First-principles data

## orthorhombic ordered PbZr0.5Ti0.5O3 (Pmm2), +2.4% (001) biaxial strain
SevenNet-l3i5 (machine-learned potential) results
atomic volume: 15 Å^3/atom

## Ti2TaPd3Ge3 (Amm2), +3% biaxial strain in the (100) plane
LAK results
atomic volume: 17 Å^3/atom

## thenardite (Na2SO4) (Fddd), +3% uniaxial strain along [100]
PET-MAD-S 1.6 (machine-learned potential) results
atomic volume: 13 Å^3/atom
experiment: unstrained Na2SO4 (Fddd): volume = 12.67 Å³/atom (diffraction)

## rhombohedral HTaO3 (R-3c)
GGA-PBEsol results
atomic volume: 9 Å^3/atom

## cubic ordered Al0.25In0.75P (P-43m)
GGA-PBEsol results
atomic volume: 24 Å^3/atom

## cubic boron arsenide
DFT-LDA results
atomic volume: 13 Å^3/atom
experiment: volume = 13.63 Å³/atom (diffraction)

## orthorhombic Y2GaCd2As (Amm2)
GGA-PBE results
atomic volume: 23 Å^3/atom

## monoclinic magnesium metasilicate (C2/m)
rigid-ion Morse (force field) results
atomic volume: 9 Å^3/atom
experiment: MgSiO3 (Pbca): volume = 10.40 Å³/atom (diffraction)

## monoclinic Pt3PdGeSi3 (Pm), -0.5% (010) biaxial strain
PET-MAD-S 1.6 (machine-learned potential) results
atomic volume: 15 Å^3/atom

## Sn2CO6 (C222)
GGA-PBE results
atomic volume: 17 Å^3/atom

## InGaSSe (R3m), +1.5% uniaxial strain along [11-20]
PBE+D3(BJ) results
atomic volume: 25 Å^3/atom

## rhombohedral Co3Sn2S2 (R-3m)
SevenNet-0 (machine-learned potential) results
atomic volume: 16 Å^3/atom
experiment: volume = 15.54 Å³/atom (diffraction)

## demicheleite-(Cl) (bismuth sulfochloride), ε_[010] = -1.5%, uniaxial
PBE+D3(BJ) results
atomic volume: 25 Å^3/atom
experiment: unstrained BiSCl (Pnma): volume = 25.33 Å³/atom (diffraction)

## monoclinic ordered Si0.5Ge0.5 (Cm), ε_[100] = +1.5%, uniaxial
GGA-PBEsol results
atomic volume: 23 Å^3/atom

## Hf2CoPt3Si4 (P-4m2), +4.5% biaxial strain in the (001) plane
MACE-MPA-0 (machine-learned potential) results
atomic volume: 16 Å^3/atom

## orthorhombic RuPd2Ni3Si3 (Amm2), +1.5% (001) biaxial strain
GGA-PBEsol results
atomic volume: 12 Å^3/atom